DFT results

- tetragonal ordered GaAs0.875Sb0.125 (#121): DFT-PBEsol theoretical electronic band gap 0.3 eV
- trigonal CV2 (#164), under biaxial strain of -2% in the (11-20) plane: DFT-PBEsol volume per atom 10 Å³/atom [experiment: unstrained CV2 (Pbcn): volume = 10.99 Å³/atom (diffraction)]
- trigonal cesium tantalum bromide (Cs2TaBr6) (#164): DFT-PBEsol DOS within ~0.2 eV of E_F 1.001 states/eV per atom
- rhombohedral LaFCl2 (#160), +1% uniaxial deformation along [1-100]: PET-MAD-S 1.6+D3(BJ) (machine-learned potential) E_strained − E_unstrained 0.558 meV atom⁻¹, applied uniaxial stress (σ > 0 for tension) 0.770 GPa
- MnNb2S4Se2 (P3m1), spins ferromagnetic: DFT-HSE06 (remark: doubtful: it includes the strain energy of another functional's geometry) ΔH_f -0.9 eV atom⁻¹
- hexagonal CsPbSiO3F (#187), keeping the CsPbCO3F lattice: evGW0@r2SCAN theoretical minimum vertical band gap 5.623 eV
- C2H7N3O2 (P-1), at 2 GPa: HSE06+D3(BJ) (remark: without LO-TO splitting) highest phonon wavenumber at q = 0 (without LO–TO splitting) 3341 1/cm
- trigonal intermetallic Nb2Co8NiGa (#156): DFT-r2SCAN net magnetic moment μ 0.9 μB/atom
- BaLa2N2 (I4/mmm): PET-MAD-S 1.6 (machine-learned potential) volume per atom 26 Å³/atom
- Sc5HfN5 (C2/m), at 6 GPa: DFT-r2SCAN theoretical electronic band gap 0.0 eV
- triclinic C12H16Cl2CuN4O8 (#2): HSE06+D3(BJ) net magnetic moment μ 0.0 μB/atom
- MgCu2TiSe4 (I-4): DFT-PBEsol theoretical electronic band gap 0.8 eV
- orthorhombic intermetallic Nb6MoOs (#47): DFT-HSE06 DOS within ~0.2 eV of E_F 0.544 states/eV per atom
- LaRh2Ga2 (P4/nmm): DFT-PBEsol bulk modulus B 129 GPa
- cubic magnesium silicide (Mg2Si) (#225): DFT-PBEsol volume per atom 21 Å³/atom [experiment: volume = 21.34 Å³/atom (diffraction)]
- rhombohedral ordered ScSb0.5As0.5 (#166): DFT-HSE06 DOS within ~0.2 eV of E_F 0.116 states/eV per atom
- tetragonal molybdenum nickel antimonide (MoNi9Sb2) (#123): MACE-MPA-0 (machine-learned potential) ΔH_f -0.1 eV atom⁻¹
- tetragonal ordered Cd0.5Mg0.5S (#122): DFT-HSE06 theoretical electronic band gap 3.2 eV
- Mg2CuGaSe4 (Aem2): DFT-HSE06 theoretical electronic band gap 1.8 eV
- tetragonal intermetallic Mo4Re (#87): PET-OMat-S (machine-learned potential) elastic stiffness c44 106.8 GPa, Hill-averaged Poisson ratio 0.307, v_L (polycrystal) 5.869 km/s, isotropic aggregate V_S 3.097 km/s, Debye temperature (elastic) 412.2 K [experiment: Mo0.8Re0.2 (alloy, Im-3m): Debye temperature = 420 K (calorimetric, low-temperature specific heat)]
- tetragonal magnesium tin oxide (MgSnO3) (#99): DFT (LDA) volume per atom 13 Å³/atom
- tetragonal intermetallic TiIrRhAl (#119): DFT-HSE06 theoretical electronic band gap 0.0 eV
- Cs2GeF6 (Fm-3m): SCAN theoretical minimum vertical band gap 7.239 eV
- monoclinic lead aluminum oxide (PbAl2O4) (#11): DFT-HSE06 theoretical minimum vertical band gap 3.985 eV